Simulation summary

## lithium lanthanum titanium oxide LiLaTi2O6 in I-42m
GGA-PBEsol results
remark: without LO-TO splitting
highest zone-center phonon frequency: 823 cm⁻¹

## nickel arsenide NiAs2 in C2/c
GGA-PBE results
remark: without LO-TO splitting
highest zone-center phonon frequency: 312 cm⁻¹

## WTiCS in P-6m2
PET-OMat-S (machine-learned potential) results
remark: without LO-TO splitting
highest zone-center phonon frequency: 666 cm⁻¹

## hexagonal La2O3, +2% uniaxial strain along [11-20]
GGA-PBEsol results
remark: without LO-TO splitting
highest zone-center phonon frequency: 439 cm⁻¹
experiment: unstrained La2O3 (P-3m1): highest zone-centre phonon = 408 cm⁻¹ (single crystal, Raman spectroscopy)